Simulation summary

Formula & Symmetry & System & Functional & Remark & Ionization potential [eV] & measured \\
\hline
GeSiO$_{4}$(100) slab & Cmmm, orthorhombic & thickness t = 15.2 Å & DFT-PBEsol & - & 7.96 & - \\
ScYO3 & C2/m & (100) surface, 17.5 Å film & RPBE & - & 5.77 & - \\
Mg$_{2}$ZnSTe$_{2}$(11$\bar{2}$0) slab & P3m1, trigonal & thickness t = 8.7 Å & DFT-PBE & - & 5.72 & - \\
SnSeS & - & two-dimensional (2D) nanosheet & DFT-PBEsol & doubtful & 6.33 & - \\
HfSnO$_{4}$(100) slab & Cmmm, orthorhombic & thickness t = 10.1 Å & DFT (LDA) & - & 7.54 & - \\
Pb4SSe2Te & C2/m & (100) surface, 7.1 Å film & DFT-PBEsol & - & 5.15 & - \\
Ta$_{2}$O$_{5}$(010) slab & Pmmn, orthorhombic & thickness t = 13.1 Å & optB86b-vdW & - & 5.78 & - \\
theta-Al$_{2}$O$_{3}$(001) slab & - & thickness t = 11.0 Å & DFT-PBE & - & 6.55 & - \\
GeSe & - & C substitutional on Ge (CGe) in a sheet, in-plane ε$_{xx}$ = ε$_{yy}$ = +0.75%, 1/16 substitution & DFT (LDA) & - & 5.29 & - \\
CdZnS$_{2}$(11$\bar{2}$0) slab & P3m1, trigonal & thickness t = 3.9 Å & HSE06+D3(BJ) & - & 6.91 & - \\
GeSiN$_{2}$O(100) slab & P2$_{1}$, monoclinic & thickness t = 9.6 Å & DFT-PBEsol & - & 6.79 & - \\
AgTaO$_{3}$(11$\bar{2}$0) slab & R$\bar{3}$c, rhombohedral & thickness t = 10.9 Å & DFT (LDA) & - & 5.98 & - \\
α-SnSe & Pnma & sheet, 1 layer & optB88-vdW & - & 4.54 & SnSe (orthorhombic (GeS-type, Pnma)): ionisation energy = 4.92 eV ((100) face, XPS secondary cut-off) \\
Al$_{2}$SeS & - & neutral Al monovacancy (VAl) (next to 1 Al and 3 Se) in a sheet, simulation box of 36 atoms & hybrid DFT (HSE06) & doubtful & 5.87 & - \\
SrPbZrTiO6 & I-4 & (100) surface, 11.4 Å film & DFT-PBE & - & 5.85 & - \\
CsI & - & film, in (001) orientation,, ~8 Å thick, outermost Cs replaced by Tl & DFT (LDA) & - & 6.03 & - \\